Simulation summary

Within r²SCAN, YbNi$_{2}$ (space group Fd$\bar{3}$m) is found to have a ΔE$_{f}$ of -0.32 eV per atom. In experiments on it, the formation enthalpy is -96.01 kJ/mol (Knudsen effusion vapour pressures).

Mn$_{2}$RhGe$_{3}$ (space group Cmmm) was studied in r²SCAN, where its ΔE$_{f}$ equals -0.20 eV per atom.

BaNb2O6 (space group Pmma) was studied in r²SCAN, where its ΔE$_{f}$ equals -3.08 eV per atom.

monoclinic gallium(III) sulfide was studied in HSE, where its ΔE$_{f}$ equals -0.79 eV per atom. As measured, Ga2S3 (Cc) has a formation enthalpy of -122.8 kcal/mol (298 K).

Within r2SCAN+rVV10, rhombohedral antimony telluride (space group R$\bar{3}$m) is found to have a ΔE$_{f}$ of -0.13 eV per atom. In the lab, it shows a formation enthalpy of -56.5 kJ/mol (rhombohedral, 298 K).

Within r2SCAN+rVV10, LuBeGe (space group P-6m2) is found to have a ΔE$_{f}$ of -0.71 eV per atom.

Within HSE, AgSnF6 (space group P-1) is found to have a ΔE$_{f}$ of -2.05 eV per atom.

Within r2SCAN+U, Zn$_{2}$V$_{3}$O$_{8}$ (space group P6$_{3}$mc) is found to have a ΔE$_{f}$ of -2.21 eV per atom.

Na$_{5}$AuAs$_{2}$ (space group P6$_{3}$/mmc) was studied in r2SCAN+rVV10, where its ΔE$_{f}$ equals -0.55 eV per atom.

Within r²SCAN, LaMoN$_{3}$ (space group C2/c) is found to have a ΔE$_{f}$ of -1.10 eV per atom.

LaO(O$_{2}$) (space group Cmcm) was studied in r²SCAN, where its ΔE$_{f}$ equals -2.30 eV per atom.

Within r²SCAN, ThZn$_{3}$ (space group P6$_{3}$/mmc) is found to have a ΔE$_{f}$ of -0.28 eV per atom.